[DFT-HSE06] stannite Cu2ZnGeSe4 (space group I-42m): calculated VBM–CBM gap = 0.79 eV; vs experiment: Cu2ZnGeSe4 (I-4): band gap = 1.38 eV (powder, diffuse reflectance)
[DFT-PBE] AlNbO4 (space group P21): calculated VBM–CBM gap = 3.36 eV
[r2SCAN+rVV10] TaW2Mo2 (space group Fmm2), under +2.25% shear between [001] and [100]: calculated VBM–CBM gap = 0.00 eV
[DFT-PBEsol] Ti2ZrVSi4 (space group Pmmm), lattice parameters set to Ti2TaVSi4 values: calculated VBM–CBM gap = 0.00 eV
[DFT-r2SCAN] PbCaCu2Se4 (space group P4/mmm): calculated VBM–CBM gap = 0.00 eV
[GLLB-SC] InGa3P2As2 (space group Pmm2), +1% biaxial strain in the (001) plane: calculated VBM–CBM gap = 1.25 eV
[GW (G0W0 from PBEsol)] Cs3Bi (space group Fm-3m): calculated VBM–CBM gap = 0.76 eV; vs experiment: band gap = 0.55 eV (β)
[DFT (LDA)] GaB4N3As2 (space group Cm): calculated VBM–CBM gap = 0.60 eV
[revTPSS] ordered YIn0.5Ga0.5S3 (space group P-6m2): calculated VBM–CBM gap = 0.50 eV
[HSE06@PBE] AgAlO2 (space group R3m), at 4.5 GPa: calculated VBM–CBM gap = 2.44 eV; vs experiment: AgAlO2 (β, cristobalite type) at ambient pressure: band gap = 2.95 eV
[revPBE] Ba3WS6 (space group Fm-3m) (remark: doubtful: the gap is so narrow that the bands may be crossed or inverted): calculated VBM–CBM gap = 0.13 eV
[DFT-PBEsol] PbAl2SnO6 (space group R3): calculated VBM–CBM gap = 1.24 eV